Simulation summary

At the HSE06 level, AuRbI2 (P4/mbm) shows a formation energy per atom of -0.9 eV atom⁻¹.
According to r²SCAN, Ga2Ir3Mg3 (R3m) has a density ρ of 11.07 g/cc, an energy of cohesion of 4.43 eV atom⁻¹ and a DOS(E_F) of 0.45 per eV per atom.
At the r²SCAN level, Cu3Mn3AsP2 (P-62m) shows an average volume per atom of 14 A^3/atom.
At the r²SCAN+U+rVV10 level, Co2Cl5 (C2/m) shows a formation energy per atom of -0.8 eV atom⁻¹.
At the r²SCAN level, Sr2PbO4 (Pbam) shows an average volume per atom of 16 A^3/atom. When Sr2PbO4 (Pbam) is measured, the volume is 15.47 Å³/atom (diffraction).
At the GGA-PBE level, FeZrSb (Pnma) shows a largest site-resolved magnetic moment of 1.50 μ_B, a μ_0M of 0.00 T, an unsigned degree of spin polarisation at E_F of 0.0 % and an energy by which FM order is favored over the best competing order of -40 meV per magnetic atom.
At the r²SCAN+U level, MoWMnO6 (Pc) shows a formation energy per atom of -2.1 eV atom⁻¹.
According to r²SCAN, Cd2SeS (Pmc21) has a formation energy per atom of -0.8 eV atom⁻¹.